Benchmark for TlAlF4 (I4/mcm)

### Lattice constant a
| source | value | notes |
|---|---|---|
| PBE | 5.189 Å | calculated |
| PBEsol | 5.088 Å | calculated |
| experiment | 5.142 Å | diffraction |

### Volume
| source | value | notes |
|---|---|---|
| r2SCAN+rVV10 | 13.44 Å³/atom | calculated |
| LDA | 12.89 Å³/atom | calculated |
| PBE | 14.66 Å³/atom | calculated |
| HSE06 | 14.27 Å³/atom | calculated |
| r2SCAN | 13.74 Å³/atom | calculated |
| PBEsol | 13.72 Å³/atom | calculated |
| PET-OMat-S (machine-learned potential) | 14.58 Å³/atom | calculated |
| PET-MAD-S 1.6 (machine-learned potential) | 13.68 Å³/atom | calculated |
| experiment | 14.11 Å³/atom | diffraction |

### Lattice constant c
| source | value | notes |
|---|---|---|
| PBEsol | 12.7 Å | calculated |
| PBE | 12.99 Å | calculated |
| experiment | 12.807 Å | diffraction |